Simulation summary

orthorhombic BaLa9Ge2S8 (Pmma)
functional: r2SCAN
crystallographic density Dx: 5.43 g/cm³
energy relative to competing phases: 14 meV atom⁻¹
cohesive energy Ec: 5.61 eV atom⁻¹
total DOS at the Fermi energy: 0.39 per eV per atom

tetragonal KSrTiTaN4 (P4/nmm), (001) surface
functional: r2SCAN
E_surf: 0.22 J/m2

cubic silver antimonate (Fd-3m)
functional: r2SCAN
cell volume per atom: 13.6 Å3/atom
expt.: volume = 13.44 Å³/atom (298 K, diffraction)

tetragonal K2Li2Zn3S5 (I-4)
functional: DD-RSH-CAM with spin-orbit coupling
calculated energy gap: 4.80 eV

triclinic CsRbPdGe2 (P-1)
functional: PBEsol
cell volume per atom: 31.1 Å3/atom

ZnIn2GeN4 (I-4)
functional: DD-RSH-CAM with spin-orbit coupling
calculated bandgap difference (lowest direct − fundamental, DD-RSH-CAM): 0.00 eV

Ba2TiO4 (P21/c)
functional: PBEsol
cell volume per atom: 17.3 Å3/atom
expt.: volume = 17.65 Å³/atom (diffraction)

tetragonal TaW4 (I4/m)
functional: r2SCAN
average vacancy-set energy: 4.28 eV

monoclinic Pd6InBi11 (C2)
functional: r2SCAN
E_form: -0.22 eV atom⁻¹

rhombohedral Rb2Zr2S3 (R-3m)
functional: rev-vdW-DF2
cell volume per atom: 26.7 Å3/atom

Li6ZnO4 (Cmcm)
functional: r2SCAN
cell volume per atom: 9.0 Å3/atom

rhombohedral Mo2Au2CO2 (R-3m)
functional: PBEsol
cell volume per atom: 12.9 Å3/atom

trigonal Ga3BSe6 (P31m)
functional: HSE06
calculated energy gap: 1.13 eV

hexagonal NaSr2YCu2Zn2 (P-6m2)
functional: r²SCAN+rVV10
net magnetization: 0.00 μB per atom

cubic magnesium nitrate (Pa-3)
functional: PBEsol
G-modulus: 13 GPa
E: 36 GPa

monoclinic MgNiSi2O6 (P21/c)
functional: r²SCAN+U
max. atomic moment: 1.72 μB
magnetization: 0.00 T
magnetic energy difference ΔE = E_other − EFM (lowest-energy other order): -1 meV per magnetic atom

tetragonal BaLaThSc2SiSbS (P4/nmm)
functional: r2SCAN
cell volume per atom: 28.1 Å3/atom

monoclinic BiSbSe2S (C2/m)
functional: r²SCAN+D4
incompressibility: 26 GPa

Mg2Zn3O5 (Pna21)
functional: HSE06
calculated Eg^dir: 3.58 eV
crystallographic density Dx: 4.54 g/cm³
energy relative to competing phases: 31 meV atom⁻¹
expt.: Zn0.6Mg0.4O (alloy, wurtzite, P63mc): optical gap = 4.35 eV (film, 298 K, direct-gap plot, excitonic edge, barrier layer, optical transmittance)

PtReN2 (P63/mmc), (11-22) surface
functional: PBEsol
vacuum work function: 4.79 eV

tetragonal NiTi7O16 (P-4m2)
functional: r2SCAN
calculated energy gap: 0.00 eV

Ni16GaSi31 (I-43m)
functional: LDA
cell volume per atom: 12.8 Å3/atom

orthorhombic Nb10Co2Pt3 (Pmn21), Vac_Co⁰ center
functional: r2SCAN
vacancy-induced change in total magnetic moment: 1.33 μB

CuReO4 (P3121), (01-12) surface
functional: r2SCAN
E_surf: 0.20 J/m2

cubic Cu3Ge2Nb2O12 (Pn-3)
functional: r²SCAN+U
incompressibility: 237 GPa

orthorhombic silver fluoride (Cmcm)
functional: HSE06
calculated Eg^dir: 2.14 eV
expt.: AgF (Fm-3m): smallest direct gap = 4.63 eV (single crystal, direct transition at zone centre)

orthorhombic Zr3RuOs2B3 (Pmma), (210) surface
functional: r2SCAN
E_surf: 2.99 J/m2

orthorhombic TiRu3O8 (Immm)
functional: r2SCAN
elongation of the Wulff shape: 1.15
ECS flatness: 1.21
percentage area of the main crystallographic form in the equilibrium habit: 37 %
⟨γ⟩_Wulff: 1.28 J/m2
formation energy ΔEf for a 5 nm crystallite: -1.570 eV atom⁻¹
sphericity of the Wulff shape: 0.89

orthorhombic TlBa4In3O10 (Pma2)
functional: r2SCAN
incompressibility: 100 GPa

monoclinic Y3ScAl4O12 (Pm)
functional: r2SCAN
G-modulus: 125 GPa
E: 313 GPa

monoclinic Ca4Tc5O20 (C2/c)
functional: r2SCAN
cell volume per atom: 13.6 Å3/atom

TeO3 (R-3c), Sb on Te's site
functional: the study of a defect (r²SCAN, against HSE06's band edges, with one trapped carrier's self-interaction removed)
defect formation energy for a midgap Fermi level, minimized over the allowed atomic chemical potentials: 1.46 eV